[PBEsol] ZnCuTi₂Si₄ (P4̄m2), Ta_Ti, 12.5% Ta: lattice constant a = 3.568 angstrom, length of lattice vector c = 8.566 angstrom, doped-site bond distance d_avg, averaged over the 12 nearest neighbours = 2.747 angstrom, relative change in mean atomic volume = 0.403 %
[PBEsol] BeAu (P2₁3), In_Au, 6.25% In: lattice constant a = 4.678 angstrom, doped-site bond distance d_avg, averaged over the 7 nearest neighbours = 2.697 angstrom, relative change in mean atomic volume = 1.301 %
[r²SCAN] ordered Ta₁.₅Nb₀.₅C (P2/m), B_C (site 2 of 4), 6.25% B: lattice constant a = 5.407 angstrom, b = 3.121 angstrom, length of lattice vector c = 9.923 angstrom, doped-site bond distance d_avg, averaged over the 6 nearest neighbours = 2.221 angstrom, relative change in mean atomic volume = 0.364 %
[r²SCAN] ordered Ta₀.₂₅Nb₀.₇₅As₀.₂₅P₀.₇₅ (Cm): lattice constant a = 11.99 angstrom, b = 3.357 angstrom, length of lattice vector c = 6.754 angstrom
[PBEsol] CuPt-ordered In₀.₅Al₀.₅P: lattice constant a = 4.009 angstrom, length of lattice vector c = 19.67 angstrom, mass per unit volume = 3.708 g cm⁻³, average nearest-neighbor distance ⟨dNN⟩ = 2.407 angstrom, separation of the closest pair of atoms = 2.354 angstrom
[PBE] In4AlP5 (R3m), Zn substituting for In (site 2 of 4), 8.33% Zn: lattice constant a = 4.123 angstrom, length of lattice vector c = 50.47 angstrom, doped-site bond distance d_avg, averaged over the 4 nearest neighbours = 2.399 angstrom, relative change in mean atomic volume = -1.914 %
[PBEsol] Ni₃CoFe₃ (Imm2): lattice constant a = 2.463 angstrom, b = 3.478 angstrom, length of lattice vector c = 17.57 angstrom, mass per unit volume = 8.884 g cm⁻³, average nearest-neighbor distance ⟨dNN⟩ = 2.458 angstrom, separation of the closest pair of atoms = 2.447 angstrom
[PBEsol] Si₄CGe₃ (Amm2), Sb_Ge (site 2 of 2), 1 in 12: lattice constant a = 3.753 angstrom, b = 7.518 angstrom, length of lattice vector c = 10.52 angstrom, doped-site bond distance d_avg, averaged over the 4 nearest neighbours = 2.511 angstrom, relative change in mean atomic volume = 1.563 %
[PBE] Ga₂InAs₃ (P3m1): lattice constant a = 4.174 angstrom, length of lattice vector c = 10.25 angstrom
[PBEsol] beta-SnTe: lattice constant a = 6.275 angstrom, mass per unit volume = 6.622 g cm⁻³, average nearest-neighbor distance ⟨dNN⟩ = 3.137 angstrom, separation of the closest pair of atoms = 3.137 angstrom; vs experiment: a = 6.28 Å (cubic), density 6.45 g/cm³ (cubic)
[rev-vdW-DF2] BN (P-6m2): lattice constant a = 2.511 angstrom; vs experiment: a = 2.504, c = 6.661 Å (α, hexagonal)
[PBE] MoNbCN (P3m1): lattice constant a = 2.934 angstrom, length of lattice vector c = 5.784 angstrom, mass per unit volume = 8.273 g cm⁻³, average nearest-neighbor distance ⟨dNN⟩ = 2.207 angstrom, separation of the closest pair of atoms = 2.182 angstrom
[PBEsol] NiCo₂Si₆ (C2/m), Sn_Si (next to 4 Co), 1 in 24: lattice constant a = 5.369 angstrom, b = 5.366 angstrom, length of lattice vector c = 8.472 angstrom, doped-site bond distance d_avg, averaged over the 4 nearest neighbours = 2.442 angstrom, relative change in mean atomic volume = 2.216 %
[PBEsol] ordered CuBr₀.₅I₀.₅ (P3m1): lattice constant a = 4.078 angstrom, length of lattice vector c = 6.680 angstrom, mass per unit volume = 5.764 g cm⁻³, average nearest-neighbor distance ⟨dNN⟩ = 2.464 angstrom, average nearest-neighbor distance around Br (CN = 4) = 2.461 angstrom
[r2SCAN+D3(BJ)] Ga₂PbGeTe₂ (C2/m): lattice constant a = 23.89 angstrom, b = 4.228 angstrom, length of lattice vector c = 7.335 angstrom, mass per unit volume = 6.074 g cm⁻³, average nearest-neighbor distance ⟨dNN⟩ = 2.593 angstrom, β (conventional cell) = 95.55 °
[PBEsol] TiHfCuSb₃ (Pmm2): lattice constant a = 3.761 angstrom, b = 3.847 angstrom, length of lattice vector c = 8.333 angstrom
[PBEsol] Ag2Cu2Al (I4mm): lattice constant a = 2.981 angstrom, length of lattice vector c = 15.90 angstrom, mass per unit volume = 8.692 g cm⁻³, average nearest-neighbor distance ⟨dNN⟩ = 2.568 angstrom, separation of the closest pair of atoms = 2.475 angstrom
[PBE] HfSiC₂ (R3m), In_Si, under +2.25% of biaxial strain in the (0001) plane (on the ordered crystal's own axes), 1 in 7: lattice constant a = 3.384 angstrom, length of lattice vector c = 16.70 angstrom, doped-site bond distance d_avg, averaged over the 4 nearest neighbours = 2.330 angstrom, relative change in mean atomic volume = 0.683 %
[PBEsol] B27-TiB: lattice constant a = 6.058 angstrom, b = 3.034 angstrom, length of lattice vector c = 4.527 angstrom, mass per unit volume = 4.684 g cm⁻³, average nearest-neighbor distance ⟨dNN⟩ = 2.069 angstrom, separation of the closest pair of atoms = 1.805 angstrom; vs experiment: a = 6.12, b = 3.06, c = 4.56 Å (diffraction, on the paper's own axes), density 4.5 g/cm³
[PBE] CdO (P4₂/mnm), F_O, 1 in 16: lattice constant a = 6.258 angstrom, length of lattice vector c = 3.685 angstrom, doped-site bond distance d_avg, averaged over the 4 nearest neighbours = 2.427 angstrom, relative change in mean atomic volume = 1.258 %
[rev-vdW-DF2] ordered W₀.₅Mo₀.₅Se₀.₅Te₁.₅ (P3m1), Br_Se, 1 in 4: lattice constant a = 3.487 angstrom, length of lattice vector c = 13.84 angstrom, doped-site bond distance d_avg, averaged over the 3 nearest neighbours = 2.658 angstrom, relative change in mean atomic volume = 0.777 %
[rVV10] Ge₃BrI₅ (P3m1): lattice constant a = 4.256 angstrom, length of lattice vector c = 20.38 angstrom
[PBEsol] GaLiCs₂F₆ (P3̄m1): lattice constant a = 6.196 angstrom, length of lattice vector c = 5.073 angstrom, mass per unit volume = 4.495 g cm⁻³, average nearest-neighbor distance ⟨dNN⟩ = 2.161 angstrom, average nearest-neighbor distance around F (CN = 2) = 1.969 angstrom; vs experiment: a = 6.249, c = 5.086 Å (diffraction)
[PBE] Ag₄SO (P4̄3m), F_O, 1 in 4: lattice constant a = 5.165 angstrom, doped-site bond distance d_avg, averaged over the 4 nearest neighbours = 2.280 angstrom, relative change in mean atomic volume = 3.230 %
[r²SCAN] ordered Al₀.₂₅In₀.₇₅N (P4̄3m), Pb_Al, 1 in 4: lattice constant a = 4.898 angstrom, doped-site bond distance d_avg, averaged over the 4 nearest neighbours = 2.244 angstrom, relative change in mean atomic volume = 3.871 %
[r2SCAN+D3(BJ)] ZrCl₃ (P6₃/mcm), Hf_Zr, 16.7% Hf: lattice constant a = 6.338 angstrom, length of lattice vector c = 5.993 angstrom, doped-site bond distance d_avg, averaged over the 6 nearest neighbours = 2.501 angstrom, relative change in mean atomic volume = -0.443 %
[PBEsol] ordered Au₃Sn₀.₅Ge₀.₅ (Pmm2): lattice constant a = 4.828 angstrom, b = 5.918 angstrom, length of lattice vector c = 4.999 angstrom
[LDA] ordered Ga₀.₅Al₀.₅N (P4̄m2): lattice constant a = 3.119 angstrom, length of lattice vector c = 8.789 angstrom, mass per unit volume = 4.844 g cm⁻³, average nearest-neighbor distance ⟨dNN⟩ = 1.901 angstrom, average nearest-neighbor distance around N (CN = 4) = 1.908 angstrom
[PBEsol] InAlSb2 (P-4m2), Sn substituting for Sb, under -2.25% of biaxial strain in the (001) plane, 6.25% Sn: lattice constant a = 4.372 angstrom, length of lattice vector c = 6.526 angstrom, doped-site bond distance d_avg, averaged over the 4 nearest neighbours = 2.692 angstrom, relative change in mean atomic volume = 0.493 %
[r²SCAN] ordered TiPtGe₀.₅Si₀.₅ (Pmn2₁), Ga_Si, 1 in 4: lattice constant a = 3.847 angstrom, b = 6.388 angstrom, length of lattice vector c = 7.471 angstrom, doped-site bond distance d_avg, averaged over the 9 nearest neighbours = 2.632 angstrom, relative change in mean atomic volume = 0.670 %
[PBE+D3(BJ)] HfSnS2Se2 (P2/m): lattice constant a = 5.927 angstrom, b = 3.690 angstrom, length of lattice vector c = 6.545 angstrom, mass per unit volume = 6.032 g cm⁻³, average nearest-neighbor distance ⟨dNN⟩ = 2.610 angstrom, β (conventional cell) = 93.24 °
[PBEsol] PtCoFe₆ (P4/mmm): lattice constant a = 4.045 angstrom, length of lattice vector c = 5.758 angstrom